Relaxed structures from a DFT study of interstitial Cu in HfO2 (P21/c)

They can include metastable forms, forms that only their symmetry keeps from distorting, and reference structures, such as a clean host or a free molecule. Many lattices were held, and may come from another functional.

A supercell with the defect (1 Cu, 24 Hf and 48 O atoms, charge +1), relaxed in r2SCAN:
73
Lattice="5.95 -5.1583 -5.2013 5.95 5.1583 -5.2013 9.3195 0 5.1823" pbc="T T T"
Hf 12.651 0.199 -8.827
O 11.172 1.332 -7.892
O 11.689 -1.333 -7.675
O 8.416 0.848 -6.983
O 13.505 0.817 -6.986
Hf 10.122 -0.214 -6.703
Hf 15.239 -0.224 -6.692
Hf 7.257 -2.781 -6.29
Hf 7.27 2.373 -6.285
O 8.983 -1.731 -5.989
O 14.07 -1.734 -6.018
O 9.016 3.429 -6.043
O 10.797 1.242 -5.302
O 15.88 1.243 -5.322
O 16.369 -1.253 -5.105
O 6.206 -1.235 -5.12
O 11.29 -1.248 -5.081
O 6.179 3.91 -5.081
O 8.022 1.726 -4.408
O 13.105 1.728 -4.398
O 7.911 -3.338 -4.3
Hf 14.81 -2.37 -4.121
Hf 9.734 -2.256 -4.079
Hf 9.763 2.752 -4.147
Hf 14.827 2.788 -4.133
Hf 6.848 0.235 -3.712
Hf 11.952 0.225 -3.679
Hf 17.019 0.215 -3.698
O 18.736 -0.854 -3.427
O 8.582 -0.786 -3.421
O 13.661 -0.846 -3.431
O 8.465 4.21 -3.384
O 10.345 -3.809 -2.722
O 5.281 1.325 -2.728
O 10.371 1.337 -2.705
O 15.455 1.332 -2.726
O 5.813 -1.361 -2.554
O 10.863 -1.308 -2.486
O 15.957 -1.337 -2.514
O 10.834 3.838 -2.514
O 12.651 -4.317 -1.8
O 2.507 0.848 -1.762
O 7.556 0.854 -1.786
O 12.667 0.859 -1.791
Hf 4.274 -0.263 -1.646
Hf 9.289 -0.194 -1.506
Hf 14.391 -0.206 -1.54
Hf 6.432 -2.798 -1.087
Hf 11.5 -2.791 -1.093
Hf 6.412 2.364 -1.075
Hf 11.491 2.364 -1.091
O 13.23 -1.738 -0.855
O 8.155 -1.742 -0.844
O 13.204 3.433 -0.831
O 15.011 -3.914 -0.119
O 4.812 1.217 -0.119
O 9.92 1.253 -0.106
O 15.024 1.261 -0.131
O 5.402 -1.279 0.065
O 10.437 -1.245 0.105
Cu 3.219 0.333 0.605
O 12.23 -3.433 0.792
O 7.123 1.73 0.81
O 12.217 1.723 0.803
Hf 13.958 -2.374 1.024
Hf 13.929 2.784 1.056
Hf 6.003 0.194 1.519
Hf 11.055 0.213 1.513
O 12.795 -0.856 1.726
O 7.713 -0.857 1.771
O 9.502 1.328 2.492
O 10.005 -1.324 2.702
Hf 8.428 -0.222 3.672

A supercell with the defect (1 Cu, 48 Hf and 96 O atoms, charge +1), relaxed in r2SCAN:
145
Lattice="-4.2297 10.3166 -5.1886 -4.2297 -10.3166 -5.1886 -6.8102 0 10.3962" pbc="T T T"
Hf -7.714 0.209 -8.806
O -8.669 -1.322 -7.663
O -6.832 -4.297 -6.97
O -6.861 0.836 -6.962
Hf -10.241 -0.214 -6.678
Hf -8.003 -2.796 -6.263
Hf -7.998 2.377 -6.26
O -6.288 -1.723 -5.994
O -6.27 3.432 -6.013
O -4.488 -9.067 -5.286
O -4.483 -3.901 -5.298
O -9.563 1.248 -5.289
O -4.481 1.249 -5.297
O -4.475 6.419 -5.286
O -9.072 -1.249 -5.091
O -7.277 -3.428 -4.366
O -7.26 1.739 -4.372
O -7.282 6.89 -4.359
Hf -5.561 -7.508 -4.113
Hf -10.617 -2.397 -4.13
Hf -5.549 -2.368 -4.103
Hf -5.537 2.801 -4.106
Hf -5.569 7.945 -4.105
Hf -8.432 -4.954 -3.666
Hf -3.362 -4.925 -3.671
Hf -8.404 0.214 -3.695
Hf -3.341 0.215 -3.666
Hf -8.434 5.366 -3.664
Hf -3.336 5.377 -3.669
O -6.708 -6.005 -3.405
O -11.793 -0.867 -3.437
O -6.692 -0.84 -3.417
O -6.705 4.312 -3.412
O -4.957 -8.971 -2.68
O -9.998 -3.844 -2.696
O -4.918 -3.826 -2.696
O -9.982 1.313 -2.709
O -4.907 1.334 -2.698
O -4.906 6.492 -2.696
O -4.406 -6.485 -2.487
O -9.459 -1.369 -2.529
O -4.408 -1.329 -2.483
O -9.502 3.815 -2.474
O -4.409 3.832 -2.482
O -7.696 -4.33 -1.771
O -2.622 -4.3 -1.766
O -7.706 0.838 -1.775
O -2.61 0.855 -1.775
O -7.707 5.997 -1.768
O -12.761 0.848 -1.74
Hf -10.994 -0.264 -1.629
Hf -5.974 -5.38 -1.505
Hf -5.974 -0.215 -1.51
Hf -5.98 4.941 -1.516
Hf -8.838 -2.811 -1.075
Hf -3.783 -2.788 -1.072
Hf -8.849 2.361 -1.073
Hf -3.778 2.365 -1.074
Hf -8.871 7.516 -1.073
O -7.14 -6.896 -0.805
O -12.207 -1.728 -0.818
O -7.121 -1.745 -0.82
O -2.056 -1.731 -0.812
O -7.143 3.418 -0.819
O -2.056 3.437 -0.813
O -7.14 8.566 -0.823
O -10.422 -3.919 -0.095
O -5.34 -3.916 -0.098
O -10.456 1.218 -0.103
O -5.346 1.248 -0.101
O -10.433 6.408 -0.09
O -5.337 6.402 -0.107
O -9.933 -6.413 0.124
O -4.84 -6.413 0.115
O -9.872 -1.281 0.084
O -4.841 -1.248 0.118
O -9.926 3.915 0.128
O -4.853 3.907 0.114
Cu -12.052 0.335 0.619
O -8.131 -8.595 0.837
O -13.196 -3.448 0.814
O -8.118 -3.446 0.823
O -8.146 1.727 0.818
O -3.05 1.737 0.825
O -8.124 6.883 0.818
O -13.303 1.827 0.919
Hf -6.407 -7.531 1.084
Hf -11.46 -2.41 1.072
Hf -6.4 -2.374 1.086
Hf -6.41 2.789 1.089
Hf -11.489 2.912 1.133
Hf -9.28 -4.955 1.531
Hf -9.267 0.196 1.534
Hf -4.209 0.217 1.522
Hf -9.279 5.393 1.536
O -7.569 -6.022 1.8
O -12.758 -0.943 1.834
O -7.567 -0.862 1.791
O -2.479 -0.834 1.779
O -7.574 4.3 1.789
O -12.653 4.372 1.803
O -10.846 -3.834 2.5
O -5.772 -3.837 2.498
O -5.783 1.328 2.497
O -10.874 1.355 2.495
O -10.854 6.504 2.513
O -10.357 -6.491 2.723
O -10.394 -1.323 2.705
O -5.275 -1.335 2.713
O -5.273 3.82 2.711
O -10.363 3.854 2.73
O -10.356 8.996 2.726
O -8.556 -4.308 3.427
O -8.569 0.845 3.42
O -3.497 0.839 3.431
O -8.55 6.021 3.418
Hf -11.928 -5.37 3.691
Hf -6.835 -5.37 3.683
Hf -11.936 -0.218 3.729
Hf -6.833 -0.216 3.691
Hf -6.836 4.937 3.681
Hf -11.933 4.973 3.713
Hf -9.733 -7.936 4.123
Hf -9.719 -2.792 4.127
Hf -9.721 2.369 4.131
Hf -4.64 2.365 4.127
Hf -9.719 7.529 4.129
O -8.002 -6.881 4.413
O -8.004 -1.724 4.387
O -8.001 3.428 4.388
O -6.203 1.245 5.103
O -10.795 -6.397 5.311
O -10.796 -1.245 5.314
O -5.703 -1.249 5.313
O -10.788 3.915 5.319
O -10.806 9.07 5.326
O -9.001 -3.415 6.024
O -8.993 1.729 6.019
Hf -7.271 -2.362 6.286
Hf -7.27 2.793 6.285
Hf -5.072 0.213 6.723
O -8.427 -0.845 6.988
O -8.427 4.305 6.99
O -6.619 1.334 7.703
Hf -7.705 -0.218 8.885

A supercell with the defect (1 Cu, 24 Hf and 48 O atoms, charge +1), relaxed in HSE06:
73
Lattice="5.9533 -5.1465 -5.1997 5.9533 5.1465 -5.1997 9.3196 0 5.1751" pbc="T T T"
Hf 12.66 0.196 -8.816
O 11.183 1.326 -7.889
O 11.685 -1.329 -7.67
O 13.514 0.827 -6.994
O 8.432 0.868 -6.995
Hf 10.122 -0.215 -6.702
Hf 15.242 -0.224 -6.699
Hf 7.26 -2.773 -6.286
Hf 7.275 2.371 -6.28
O 8.976 -1.715 -5.975
O 14.066 -1.717 -6.002
O 9.004 3.462 -6.013
O 10.804 1.242 -5.301
O 15.891 1.243 -5.327
O 16.367 -1.251 -5.108
O 6.199 -1.233 -5.12
O 11.283 -1.248 -5.079
O 6.173 3.901 -5.075
O 8.036 1.709 -4.423
O 13.113 1.711 -4.41
O 7.912 -3.334 -4.306
Hf 14.812 -2.363 -4.125
Hf 9.732 -2.265 -4.081
Hf 9.764 2.744 -4.142
Hf 14.827 2.782 -4.137
Hf 6.858 0.233 -3.714
Hf 11.954 0.22 -3.678
Hf 17.024 0.216 -3.701
O 13.654 -0.858 -3.419
O 18.729 -0.866 -3.415
O 8.579 -0.8 -3.409
O 8.464 4.19 -3.364
O 10.352 -3.809 -2.728
O 5.293 1.318 -2.734
O 10.38 1.329 -2.706
O 15.466 1.328 -2.732
O 5.812 -1.359 -2.556
O 10.856 -1.309 -2.487
O 15.953 -1.33 -2.516
O 10.831 3.828 -2.517
O 12.661 -4.293 -1.818
O 2.52 0.861 -1.777
O 7.566 0.864 -1.803
O 12.677 0.869 -1.808
Hf 4.287 -0.258 -1.661
Hf 9.289 -0.196 -1.509
Hf 14.391 -0.205 -1.546
Hf 6.432 -2.793 -1.082
Hf 11.502 -2.787 -1.095
Hf 6.416 2.359 -1.074
Hf 11.494 2.358 -1.092
O 8.144 -1.724 -0.83
O 13.222 -1.721 -0.845
O 13.197 3.439 -0.82
O 15.02 -3.904 -0.126
O 4.823 1.214 -0.123
O 9.929 1.251 -0.11
O 15.038 1.262 -0.14
O 5.386 -1.275 0.065
O 10.429 -1.245 0.104
Cu 3.173 0.305 0.537
O 12.242 -3.441 0.771
O 7.133 1.712 0.793
O 12.229 1.702 0.784
Hf 13.96 -2.373 1.013
Hf 13.929 2.779 1.048
Hf 6.001 0.195 1.515
Hf 11.057 0.211 1.51
O 12.787 -0.873 1.734
O 7.702 -0.867 1.781
O 9.511 1.324 2.486
O 9.996 -1.318 2.7
Hf 8.424 -0.22 3.664

A supercell with the defect (1 Cu, 24 Hf and 48 O atoms, charge +1), relaxed in PBEsol:
73
Lattice="5.9388 -5.1564 -5.1834 5.9388 5.1564 -5.1834 9.2859 0 5.1461" pbc="T T T"
Hf 12.616 0.202 -8.802
O 11.141 1.335 -7.859
O 11.667 -1.337 -7.661
O 13.465 0.8 -6.957
O 8.388 0.826 -6.943
Hf 10.104 -0.221 -6.684
Hf 15.207 -0.23 -6.679
Hf 7.236 -2.787 -6.269
Hf 7.248 2.364 -6.263
O 8.971 -1.751 -5.987
O 14.043 -1.752 -6.024
O 9.004 3.403 -6.047
O 10.767 1.239 -5.284
O 15.833 1.24 -5.307
O 16.331 -1.251 -5.108
O 6.2 -1.235 -5.11
O 11.267 -1.244 -5.08
O 6.171 3.909 -5.075
O 7.994 1.741 -4.383
O 13.062 1.746 -4.378
O 7.884 -3.322 -4.272
Hf 14.774 -2.365 -4.12
Hf 9.713 -2.252 -4.073
Hf 9.743 2.762 -4.146
Hf 14.792 2.793 -4.133
Hf 6.824 0.24 -3.7
Hf 11.914 0.231 -3.676
Hf 16.967 0.22 -3.701
O 18.694 -0.834 -3.45
O 8.567 -0.769 -3.431
O 13.632 -0.827 -3.449
O 8.44 4.214 -3.39
O 10.311 -3.803 -2.71
O 5.262 1.328 -2.71
O 10.336 1.34 -2.7
O 15.405 1.334 -2.724
O 5.804 -1.364 -2.556
O 10.841 -1.308 -2.495
O 15.918 -1.34 -2.53
O 10.806 3.835 -2.524
O 12.605 -4.334 -1.79
O 7.526 0.833 -1.771
O 12.622 0.84 -1.781
O 2.494 0.827 -1.739
Hf 4.265 -0.271 -1.636
Hf 14.354 -0.212 -1.552
Hf 9.269 -0.199 -1.512
Hf 6.409 -2.804 -1.092
Hf 11.462 -2.795 -1.1
Hf 6.388 2.357 -1.078
Hf 11.451 2.358 -1.099
O 8.141 -1.759 -0.867
O 13.2 -1.756 -0.883
O 13.173 3.413 -0.86
O 14.961 -3.915 -0.131
O 4.789 1.215 -0.114
O 9.884 1.25 -0.11
O 14.971 1.257 -0.14
O 5.391 -1.275 0.047
O 10.411 -1.243 0.082
Cu 3.202 0.354 0.614
O 12.184 -3.413 0.791
O 7.088 1.748 0.813
O 12.169 1.741 0.801
Hf 13.92 -2.367 1.003
Hf 13.891 2.787 1.033
Hf 5.974 0.198 1.505
Hf 11.016 0.216 1.493
O 7.694 -0.838 1.736
O 12.763 -0.838 1.685
O 9.465 1.328 2.475
O 9.975 -1.327 2.667
Hf 8.402 -0.228 3.641
